Calculated properties

DD-r2SCANH run on ScVO4 [C2/c, No. 15] finished: calculated largest energy gap near the Fermi level = 4.169 eV, calculated energy gap between occupied and unoccupied states = 4.169 eV; vs experiment: ScVO4 (I41/amd): optical gap 3.49 eV (77 K, lowest band of the luminescence excitation spectrum)
hybrid DFT (HSE06) run on Na2PtTe2 [Cmc21], I substituting for Te (5-fold site), 1 in 12 (remark: doubtful: it includes the strain energy of another functional's geometry) finished: substitution energy E_sub = 0.95 eV
hybrid DFT (HSE06) run on La3NPBi [P2_1/m, No. 11], V_P^{0} defect, 24-site supercell finished: DOS near EF (about ±0.4 eV) = 0.289 states/eV per atom
DFT (r2SCAN) run on TaNbW2(110) surface [P4/mmm, No. 123], 9.1 Å thick finished: vacuum work function = 4.76 eV
DFT-PBEsol run on YPd9In2 [P4/mmm, No. 123], N_i^{0} defect, 24-site supercell finished: DOS near EF (about ±0.4 eV) = 0.457 states/eV per atom
hybrid DFT (HSE06) run on Mg4CdHg5Te10 [C2, No. 5] finished: calculated energy gap = 1.20 eV
MS-PBEl run on CaAg2SiSe4(100) surface [I222, No. 23], 14.1 Å thick finished: E_vac − E_CBM = 4.38 eV
hybrid DFT (HSE06) run on Ga5NPAs3(010) surface [Cm, No. 8], 7.6 Å thick finished: valence band maximum below the vacuum level = 5.62 eV
DFT-PBEsol run on SrSnS2(100) surface [P2_1/m, No. 11], 4.2 Å thick finished: E_surf = 0.46 J/m^2
DFT (r2SCAN) run on Sr2MoAlO6 [Fm-3m, No. 225], V_O^{0} defect, 40-site supercell (remark: doubtful) finished: largest on-site spin moment = 1.262 μ_B
r2SCAN+SOC run on CaIr2GaSi(100) surface [P4/nmm, No. 129], 4.1 Å thick finished: E_surf = 1.58 J/m^2
r2SCAN+D3(BJ) run on AlSb(110) surface [P4_2/mnm, No. 136], 13.3 Å thick finished: calculated energy gap = 0.92 eV; vs experiment: bulk AlSb (phase not stated): band gap 1.6 eV (indirect, conduction minimum near X)
HSE12+SOC run on Na2ThF6(11-20) surface [P-31m, No. 162], 11.3 Å thick finished: E_vac − E_CBM = 1.08 eV
hybrid DFT (HSE06) run on NbW8(100) surface [I4/mmm, No. 139], 14.3 Å thick (remark: doubtful: it includes the strain energy of another functional's geometry) finished: E_surf = 4.59 J/m^2
DFT-PBEsol run on Pt5Al3 [Pbam, No. 55], Pd_Pt defect (next to 5 Al and 7 Pt), site fraction 1/20 finished: substitution energy E_sub = -0.01 eV
r2SCAN+rVV10 run on Ti5Nb3C4 [Cm, No. 8], V_C^{0} defect (site 3 of 3), 24-atom supercell, elemental reference states finished: formation energy = 2.87 eV
DFT-PBEsol run on SrBeAsH [P3m1, No. 156], V_As^{0} defect, 36-atom supercell, elemental reference states (remark: doubtful) finished: formation energy = 4.30 eV
vdW-DF-C09 run on Sr4InAu3N4 [I4mm, No. 107] (remark: doubtful: it includes the strain energy of another functional's geometry) finished: E_form = -0.57 eV per atom
DFT-PBEsol run on HfRhZn2 [Cmm2] finished: K0 = 133 GPa
DFT-PBEsol run on Ba2In2Bi2P(010) surface [C2/m, No. 12], 10.8 Å thick finished: vacuum work function = 3.54 eV
MACE-MPA-0 (machine-learned potential) run on CdZn7S7Se [Pm, No. 6], Cd_i^{0} defect, 32-atom supercell, elemental reference states finished: formation energy = 2.43 eV
HISS run on AgIn2SbTe2 [Cmc21], (100) surface, 13.7 Å film finished: E_vac − E_CBM = 3.89 eV
PET-OMat-S (machine-learned potential) run on Ti3In2 [R-3m, No. 166] finished: E_form = -0.10 eV per atom
DFT (r2SCAN) run on FeCoGaSi(110) surface [F-43m, No. 216], 3.9 Å thick finished: magnetic moment = 0.79 Bohr magnetons per atom